First-principles data

MgCdSe2 (space group P4/mmm, no. 123) / BEEF-vdW / ΔEf: -0.84 eV atom⁻¹
Pd3Hg (space group I4/mmm, no. 139), in the unit cell of Pd3In / DFT-HSE06 / DOS within ~0.2 eV of EF: 0.337 states/eV per atom / ⟨vF⟩: 2.985 10⁵ m/s
Li2CdSnSe2Te2 (space group C2) / DFT-r2SCAN / average volume per atom: 29.4 Å³ per atom
Cs2RbBr3 (space group P-3m1, no. 164) / MACE-MPA-0 (machine-learned potential) (remark: without LO-TO splitting) / highest phonon wavenumber at q = 0 (without LO–TO splitting): 99 cm^-1
Be2Cd3Se5 (space group R3m), on the lattice of Be2Zn3Se5 / DFT-HSE06 / average distance from each atom to its closest neighbor: 2.305 angstrom / ⟨dNN⟩ (Cd site, 4-fold coordination): 2.485 angstrom
Ga5PAs3Sb (space group Imm2) / DFT (LDA) / calculated lowest direct band-gap energy E_dir: 0.294 eV
anatase (TiO2), applied [100]–[001] shear of +1.5% / DFT-r2SCAN (remark: without LO-TO splitting) / highest phonon wavenumber at q = 0 (without LO–TO splitting): 631 cm^-1 [measured: unstrained TiO2 (anatase, I41/amd): highest zone-centre phonon 639 cm⁻¹ (powder, Raman)]
Cs2CaCd2Te4 (space group C2/m, no. 12) / DFT-r2SCAN (remark: without LO-TO splitting) / highest phonon wavenumber at q = 0 (without LO–TO splitting): 188 cm^-1
Na3LiSe2 (space group P-4m2) / DFT-r2SCAN / harmonic average of the effective mass of holes over crystal directions: 0.855 m_e
bromellite (BeO), at 2 gigapascals / DFT-PBEsol / average volume per atom: 6.8 Å³ per atom [measured: BeO (P63mc) at ambient pressure: volume 6.90 Å³/atom (diffraction)]
Cd2Zn2S3Se (space group Cmm2, no. 35), +1.2% uniaxial strain parallel to [010] / DFT-PBEsol / average volume per atom: 22.7 Å³ per atom
ScRu2Ga (space group Fm-3m, no. 225) / DFT-PBEsol / average volume per atom: 14.5 Å³ per atom